[PBE] trigonal CdSnSeTe (P3m1), using the CdZnSeTe cell parameters: lowest optical phonon frequency at Γ (imaginary shown as negative) = -36.87 cm^-1
[PBEsol] cubic Be4TeO7 (F-43m), pressurized to 6 GPa: lowest optical phonon frequency at Γ (imaginary shown as negative) = 147.5 cm^-1, average electronic part of the relative permittivity = 3.334, static refractive index n(0) averaged over directions = 1.826, n_e − n_o = 0.000
[PBE+D3(BJ)] alpha-LaC2: lowest optical phonon frequency at Γ (imaginary shown as negative) = 289.6 cm^-1
[MACE-MPA-0 (machine-learned potential)] YGa2 (P6/mmm): lowest optical phonon frequency at Γ (imaginary shown as negative) = 39.04 cm^-1
[PET-OMat-S (machine-learned potential)] Sc5FeN6 (P-3m1): lowest optical phonon frequency at Γ (imaginary shown as negative) = 109.6 cm^-1
[PET-OMAD-S (machine-learned potential)] hexagonal diamond Si, under biaxial strain of +1% in the (10-10) plane: lowest optical phonon frequency at Γ (imaginary shown as negative) = 89.10 cm^-1
[PET-MAD-S 1.6 (machine-learned potential)] NaCl-type SnP, +4.5% strain applied along the [001] axis: lowest optical phonon frequency at Γ (imaginary shown as negative) = -161.1 cm^-1
[PET-MAD-S 1.6+D3(BJ) (machine-learned potential)] rhombohedral Al2ScInN4 (aluminum scandium indium nitride) (R3m): lowest optical phonon frequency at Γ (imaginary shown as negative) = 135.3 cm^-1
[PBE] ZrRuN2 (R-3m), -2% biaxial strain in the (0001) plane: lowest optical phonon frequency at Γ (imaginary shown as negative) = -125.7 cm^-1
[PBE] hexagonal WN2 (tungsten nitride) (P-6m2), +1% strain applied along the [1-100] axis: lowest optical phonon frequency at Γ (imaginary shown as negative) = 549.3 cm^-1, average electronic part of the relative permittivity = 13.91, static refractive index n(0) averaged over directions = 3.729
[SevenNet-l3i5 (machine-learned potential)] ScLaLuAlO6 (R3): lowest optical phonon frequency at Γ (imaginary shown as negative) = 113.0 cm^-1
[SevenNet-l3i5 (machine-learned potential)] tetragonal InPb2NbO6 (indium lead niobium oxide) (P4/mmm): lowest optical phonon frequency at Γ (imaginary shown as negative) = -240.2 cm^-1
[GFN1-xTB (tight binding)] tetragonal CoNiSi4 (cobalt nickel silicide) (P4/mmm), +2% strain along [001], no Poisson relaxation: lowest optical phonon frequency at Γ (imaginary shown as negative) = -31.90 cm^-1
[rVV10] β-BiI (C2/m): lowest optical phonon frequency at Γ (imaginary shown as negative) = 21.43 cm^-1
[PET-OMat-S (machine-learned potential)] tetragonal intermetallic Fe2Pt3Mn3 (P-4m2) (remark: not the ground state): lowest optical phonon frequency at Γ (imaginary shown as negative) = 73.97 cm^-1
[rigid-ion Morse (force field)] cubic SrTiO3 (strontium titanium oxide) (Pm-3m), pressurized to 20 GPa: lowest optical phonon frequency at Γ (imaginary shown as negative) = 207.4 cm^-1
[PBE] 2H-CuGaO2 (P6_3/mmc), under biaxial strain of -0.8% in the (0001) plane: lowest optical phonon frequency at Γ (imaginary shown as negative) = 51.83 cm^-1
[SevenNet-l3i5+D3(BJ) (machine-learned potential)] orthorhombic InGaPSb (Pmm2), under biaxial strain of -2.4% in the (100) plane: lowest optical phonon frequency at Γ (imaginary shown as negative) = 69.70 cm^-1
[LDA] 3R-MoSe2, under biaxial strain of -3% in the (0001) plane: lowest optical phonon frequency at Γ (imaginary shown as negative) = 174.2 cm^-1
[PET-MAD-S 1.6 (machine-learned potential)] trigonal ordered CdS0.75Te0.25 (P3m1): lowest optical phonon frequency at Γ (imaginary shown as negative) = 29.56 cm^-1
[PBE] tetragonal Pb2ZrTiO6 (lead zirconium titanium oxide) (P4/mmm): lowest optical phonon frequency at Γ (imaginary shown as negative) = -231.9 cm^-1, average electronic part of the relative permittivity = 7.492; vs measured: PbZr0.5Ti0.5O3 (perovskite, P4mm): electronic permittivity 5.64 (film, spectroscopic ellipsometry)
[rev-vdW-DF2] trigonal Ag2PbSbI (P3m1): lowest optical phonon frequency at Γ (imaginary shown as negative) = 22.26 cm^-1
[LDA] CdHgSe2 (P-4m2), -1.5% biaxial strain in the (001) plane: lowest optical phonon frequency at Γ (imaginary shown as negative) = 22.25 cm^-1
[PET-OMat-S (machine-learned potential)] Cr3Si-type Mo3Os, under biaxial strain of +1.2% in the (001) plane: lowest optical phonon frequency at Γ (imaginary shown as negative) = 104.2 cm^-1